{"formula": "Cs2Tl2PdSn2Te9", "sg": "P4/mbm", "xc": "Boltzmann equation in r²SCAN+rVV10", "coherence fraction κC/(κP + κC) at room temperature from r2SCAN BTE calculations [%]": 41.15, "lattice thermal conductivity anisotropy ratio κ_max/κ_min at room temperature (BTE, r2SCAN)": 1.32, "lattice thermal conductivity along the least conductive direction at room temperature (BTE, r2SCAN) [W/m-K]": 0.27, "average phonon linewidth-to-frequency ratio at room temperature from the Boltzmann transport equation with r2SCAN [%]": 5.78, "average κ_lat (r2SCAN+vdW, 300 K) [W/m-K]": 0.30}
{"formula": "HgZnTe₂", "sg": "Pna2₁", "xc": "Boltzmann equation in r²SCAN", "coherence fraction κC/(κP + κC) at room temperature from r2SCAN BTE calculations [%]": 9.45, "lattice thermal conductivity anisotropy ratio κ_max/κ_min at room temperature (BTE, r2SCAN)": 1.23, "lattice thermal conductivity along the least conductive direction at room temperature (BTE, r2SCAN) [W/m-K]": 0.84, "average phonon linewidth-to-frequency ratio at room temperature from the Boltzmann transport equation with r2SCAN [%]": 4.11, "average lattice thermal conductivity at room temperature from the Boltzmann transport equation with r2SCAN [W/m-K]": 0.92}
{"formula": "ZrSnO₄", "sg": "Pc", "xc": "Boltzmann equation in r²SCAN", "coherence fraction κC/(κP + κC) at room temperature from r2SCAN BTE calculations [%]": 4.20, "lattice thermal conductivity anisotropy ratio κ_max/κ_min at room temperature (BTE, r2SCAN)": 1.45, "lattice thermal conductivity along the least conductive direction at room temperature (BTE, r2SCAN) [W/m-K]": 6.19, "average phonon linewidth-to-frequency ratio at room temperature from the Boltzmann transport equation with r2SCAN [%]": 1.51, "average κL (r2SCAN, 300 K) [W/m-K]": 7.9}
{"formula": "Cd₃O₂S", "sg": "Cc", "xc": "Boltzmann equation in r²SCAN", "coherence fraction κC/(κP + κC) at room temperature from r2SCAN BTE calculations [%]": 4.08, "lattice thermal conductivity anisotropy ratio κ_max/κ_min at room temperature (BTE, r2SCAN)": 1.15, "lattice thermal conductivity along the least conductive direction at room temperature (BTE, r2SCAN) [W/m-K]": 3.50, "average phonon linewidth-to-frequency ratio at room temperature from the Boltzmann transport equation with r2SCAN [%]": 1.57, "average lattice thermal conductivity at room temperature from the Boltzmann transport equation with r2SCAN [W/m-K]": 3.81, "average lattice thermal conductivity at room temperature for a grain size of 50 nm (r2SCAN) [W/m-K]": 2.3}
{"formula": "Gd₃GaO₆", "sg": "Cmc2₁", "xc": "Boltzmann equation in r²SCAN", "coherence fraction κC/(κP + κC) at room temperature from r2SCAN BTE calculations [%]": 7.07, "average phonon linewidth-to-frequency ratio at room temperature from the Boltzmann transport equation with r2SCAN [%]": 2.02}
{"formula": "Zn₂Ge₃O₈", "sg": "P4₃32", "xc": "Boltzmann equation in r²SCAN", "coherence fraction κC/(κP + κC) at room temperature from r2SCAN BTE calculations [%]": 4.65, "lattice thermal conductivity anisotropy ratio κ_max/κ_min at room temperature (BTE, r2SCAN)": 1.00, "lattice thermal conductivity along the least conductive direction at room temperature (BTE, r2SCAN) [W/m-K]": 10.97, "average phonon linewidth-to-frequency ratio at room temperature from the Boltzmann transport equation with r2SCAN [%]": 1.44, "average lattice thermal conductivity at room temperature from the Boltzmann transport equation with r2SCAN [W/m-K]": 10.97}
{"formula": "Cu₂BeGeS₄", "sg": "I4̄2m", "xc": "Boltzmann equation in r²SCAN", "coherence fraction κC/(κP + κC) at room temperature from r2SCAN BTE calculations [%]": 1.61, "lattice thermal conductivity anisotropy ratio κ_max/κ_min at room temperature (BTE, r2SCAN)": 1.10, "lattice thermal conductivity along the least conductive direction at room temperature (BTE, r2SCAN) [W/m-K]": 8.62, "average phonon linewidth-to-frequency ratio at room temperature from the Boltzmann transport equation with r2SCAN [%]": 2.06, "average lattice thermal conductivity at room temperature from the Boltzmann transport equation with r2SCAN [W/m-K]": 9.20}
{"formula": "PaCoGe", "sg": "P6₃mc", "xc": "Boltzmann equation in r²SCAN", "coherence fraction κC/(κP + κC) at room temperature from r2SCAN BTE calculations [%]": 9.00, "lattice thermal conductivity anisotropy ratio κ_max/κ_min at room temperature (BTE, r2SCAN)": 1.33, "lattice thermal conductivity along the least conductive direction at room temperature (BTE, r2SCAN) [W/m-K]": 1.89, "average phonon linewidth-to-frequency ratio at room temperature from the Boltzmann transport equation with r2SCAN [%]": 4.50, "average lattice thermal conductivity at room temperature from the Boltzmann transport equation with r2SCAN [W/m-K]": 2.10}
{"formula": "monoclinic zirconia", "sg": "P2₁/c", "xc": "Boltzmann equation in r²SCAN", "coherence fraction κC/(κP + κC) at room temperature from r2SCAN BTE calculations [%]": 4.36, "lattice thermal conductivity anisotropy ratio κ_max/κ_min at room temperature (BTE, r2SCAN)": 1.34, "lattice thermal conductivity along the least conductive direction at room temperature (BTE, r2SCAN) [W/m-K]": 8.69, "average phonon linewidth-to-frequency ratio at room temperature from the Boltzmann transport equation with r2SCAN [%]": 1.59, "average κL (r2SCAN, 300 K) [W/m-K]": 10.26, "lab value": "thermal conductivity 7.1 W/(m K) (monoclinic, ceramic, 298 K, undoped)"}
{"formula": "Ga4SiO8", "sg": "C2/m", "xc": "Boltzmann equation in r²SCAN", "coherence fraction κC/(κP + κC) at room temperature from r2SCAN BTE calculations [%]": 4.24, "lattice thermal conductivity anisotropy ratio κ_max/κ_min at room temperature (BTE, r2SCAN)": 2.18, "lattice thermal conductivity along the least conductive direction at room temperature (BTE, r2SCAN) [W/m-K]": 7.47, "average phonon linewidth-to-frequency ratio at room temperature from the Boltzmann transport equation with r2SCAN [%]": 2.37, "average κL (r2SCAN, 300 K) [W/m-K]": 11.3}
{"formula": "Ca₆CBi₂", "sg": "P3̄m1", "xc": "Boltzmann equation in r²SCAN", "coherence fraction κC/(κP + κC) at room temperature from r2SCAN BTE calculations [%]": 9.76, "average phonon linewidth-to-frequency ratio at room temperature from the Boltzmann transport equation with r2SCAN [%]": 2.52}
{"formula": "gallium nitride", "sg": "P4₂/mnm", "xc": "Boltzmann equation in r²SCAN", "coherence fraction κC/(κP + κC) at room temperature from r2SCAN BTE calculations [%]": 0.11, "lattice thermal conductivity anisotropy ratio κ_max/κ_min at room temperature (BTE, r2SCAN)": 1.36, "lattice thermal conductivity along the least conductive direction at room temperature (BTE, r2SCAN) [W/m-K]": 134.69, "average phonon linewidth-to-frequency ratio at room temperature from the Boltzmann transport equation with r2SCAN [%]": 0.55, "average lattice thermal conductivity at room temperature from the Boltzmann transport equation with r2SCAN [W/m-K]": 150.95, "average lattice thermal conductivity at room temperature for a grain size of 20 nm (r2SCAN) [W/m-K]": 13.9, "lab value": "GaN (P63mc): thermal conductivity 210 W/(m K) (300 K)"}
{"formula": "GaAl₃As₄", "sg": "R3m", "xc": "Boltzmann equation in r²SCAN", "coherence fraction κC/(κP + κC) at room temperature from r2SCAN BTE calculations [%]": 0.00, "lattice thermal conductivity anisotropy ratio κ_max/κ_min at room temperature (BTE, r2SCAN)": 1.56, "lattice thermal conductivity along the least conductive direction at room temperature (BTE, r2SCAN) [W/m-K]": 34.23, "average phonon linewidth-to-frequency ratio at room temperature from the Boltzmann transport equation with r2SCAN [%]": 0.30, "average κL (r2SCAN, 300 K) [W/m-K]": 46.9}
{"formula": "GaGeAs", "sg": "P3m1", "xc": "Boltzmann equation in r²SCAN+rVV10", "coherence fraction κC/(κP + κC) at room temperature from r2SCAN BTE calculations [%]": 0.74, "lattice thermal conductivity anisotropy ratio κ_max/κ_min at room temperature (BTE, r2SCAN)": 1.22, "lattice thermal conductivity along the least conductive direction at room temperature (BTE, r2SCAN) [W/m-K]": 33.28, "average phonon linewidth-to-frequency ratio at room temperature from the Boltzmann transport equation with r2SCAN [%]": 0.52, "average κ_lat (r2SCAN+vdW, 300 K) [W/m-K]": 38.2}
{"formula": "MgCdI₄", "sg": "R3̄m", "xc": "Boltzmann equation in r²SCAN+rVV10", "coherence fraction κC/(κP + κC) at room temperature from r2SCAN BTE calculations [%]": 6.67, "lattice thermal conductivity anisotropy ratio κ_max/κ_min at room temperature (BTE, r2SCAN)": 5.77, "vdW-corrected r2SCAN phonon thermal conductivity κph in the direction of poorest heat conduction at room temperature [W/m-K]": 0.34, "mean phonon Γ/ω (r2SCAN+vdW, 300 K) [%]": 6.9, "average lattice thermal conductivity at room temperature from the Boltzmann transport equation with r2SCAN [W/m-K]": 1.42}
{"formula": "tetragonal germanium dioxide", "xc": "Boltzmann equation in r²SCAN", "coherence fraction κC/(κP + κC) at room temperature from r2SCAN BTE calculations [%]": 0.56, "lattice thermal conductivity anisotropy ratio κ_max/κ_min at room temperature (BTE, r2SCAN)": 1.60, "lowest directional κL at room temperature (r2SCAN) [W/m-K]": 39.0, "average phonon linewidth-to-frequency ratio at room temperature from the Boltzmann transport equation with r2SCAN [%]": 0.86, "average lattice thermal conductivity at room temperature from the Boltzmann transport equation with r2SCAN [W/m-K]": 46.78, "lab value": "GeO2 (P42/mnm): thermal conductivity 52.9 W/(m K) (film, 1100 nm, along c, 300 K, time-domain thermoreflectance)"}
{"formula": "Sc2TeS2", "sg": "Immm", "xc": "Boltzmann equation in r²SCAN+rVV10", "coherence fraction κC/(κP + κC) at room temperature from r2SCAN BTE calculations [%]": 2.50, "lattice thermal conductivity anisotropy ratio κ_max/κ_min at room temperature (BTE, r2SCAN)": 1.76, "lattice thermal conductivity along the least conductive direction at room temperature (BTE, r2SCAN) [W/m-K]": 4.46, "average phonon linewidth-to-frequency ratio at room temperature from the Boltzmann transport equation with r2SCAN [%]": 3.42, "average lattice thermal conductivity at room temperature from the Boltzmann transport equation with r2SCAN [W/m-K]": 6.28, "direction-averaged lattice thermal conductivity κL for 20 nm grains at room temperature from dispersion-corrected r2SCAN [W/m-K]": 2.8}
{"formula": "MgBeMn2Ga4Mo3O16", "sg": "P63mc", "xc": "Boltzmann equation in r²SCAN", "coherence fraction κC/(κP + κC) at room temperature from r2SCAN BTE calculations [%]": 6.60, "average phonon linewidth-to-frequency ratio at room temperature from the Boltzmann transport equation with r2SCAN [%]": 1.57}
{"formula": "half-Heusler titanium nickel tin", "xc": "Boltzmann equation in r²SCAN", "coherence fraction κC/(κP + κC) at room temperature from r2SCAN BTE calculations [%]": 0.00, "lattice thermal conductivity anisotropy ratio κ_max/κ_min at room temperature (BTE, r2SCAN)": 1.00, "lattice thermal conductivity along the least conductive direction at room temperature (BTE, r2SCAN) [W/m-K]": 17.69, "average phonon linewidth-to-frequency ratio at room temperature from the Boltzmann transport equation with r2SCAN [%]": 0.60, "average κL (r2SCAN, 300 K) [W/m-K]": 17.69, "lab value": "thermal conductivity 9.3 W/(m K) (half-Heusler, 298 K)"}
{"formula": "Zn4Ta2O9", "sg": "P-3c1", "xc": "Boltzmann equation in r²SCAN", "coherence fraction κC/(κP + κC) at room temperature from r2SCAN BTE calculations [%]": 22.51, "lattice thermal conductivity anisotropy ratio κ_max/κ_min at room temperature (BTE, r2SCAN)": 1.06, "lattice thermal conductivity along the least conductive direction at room temperature (BTE, r2SCAN) [W/m-K]": 2.91, "average phonon linewidth-to-frequency ratio at room temperature from the Boltzmann transport equation with r2SCAN [%]": 4.46, "average κL (r2SCAN, 300 K) [W/m-K]": 3}
{"formula": "KNaCaSiS₄", "sg": "I2₁2₁2₁", "xc": "Boltzmann equation in r²SCAN", "coherence fraction κC/(κP + κC) at room temperature from r2SCAN BTE calculations [%]": 15.94, "lattice thermal conductivity anisotropy ratio κ_max/κ_min at room temperature (BTE, r2SCAN)": 1.19, "lattice thermal conductivity along the least conductive direction at room temperature (BTE, r2SCAN) [W/m-K]": 1.35, "average phonon linewidth-to-frequency ratio at room temperature from the Boltzmann transport equation with r2SCAN [%]": 2.23, "average κL (r2SCAN, 300 K) [W/m-K]": 1.48}
{"formula": "CaBi₂O₆", "sg": "P3̄1m", "xc": "Boltzmann equation in r²SCAN", "coherence fraction κC/(κP + κC) at room temperature from r2SCAN BTE calculations [%]": 3.03, "lattice thermal conductivity anisotropy ratio κ_max/κ_min at room temperature (BTE, r2SCAN)": 2.20, "lattice thermal conductivity along the least conductive direction at room temperature (BTE, r2SCAN) [W/m-K]": 3.74, "average phonon linewidth-to-frequency ratio at room temperature from the Boltzmann transport equation with r2SCAN [%]": 1.51, "average lattice thermal conductivity at room temperature from the Boltzmann transport equation with r2SCAN [W/m-K]": 6.74}
{"formula": "Ba3Sc2F12", "sg": "P4/mbm", "xc": "Boltzmann equation in r²SCAN", "coherence fraction κC/(κP + κC) at room temperature from r2SCAN BTE calculations [%]": 23.62, "lattice thermal conductivity anisotropy ratio κ_max/κ_min at room temperature (BTE, r2SCAN)": 1.14, "lattice thermal conductivity along the least conductive direction at room temperature (BTE, r2SCAN) [W/m-K]": 1.80, "average phonon linewidth-to-frequency ratio at room temperature from the Boltzmann transport equation with r2SCAN [%]": 4.14, "average κL (r2SCAN, 300 K) [W/m-K]": 1.9}
{"formula": "orthorhombic germanium monosulfide", "xc": "Boltzmann equation in r²SCAN+rVV10", "coherence fraction κC/(κP + κC) at room temperature from r2SCAN BTE calculations [%]": 3.00, "lattice thermal conductivity anisotropy ratio κ_max/κ_min at room temperature (BTE, r2SCAN)": 5.81, "lattice thermal conductivity along the least conductive direction at room temperature (BTE, r2SCAN) [W/m-K]": 1.90, "average phonon linewidth-to-frequency ratio at room temperature from the Boltzmann transport equation with r2SCAN [%]": 1.20, "average κ_lat (r2SCAN+vdW, 300 K) [W/m-K]": 5.7, "lab value": "thermal conductivity 2 W/(m K) (single crystal, 298 K, approximate)"}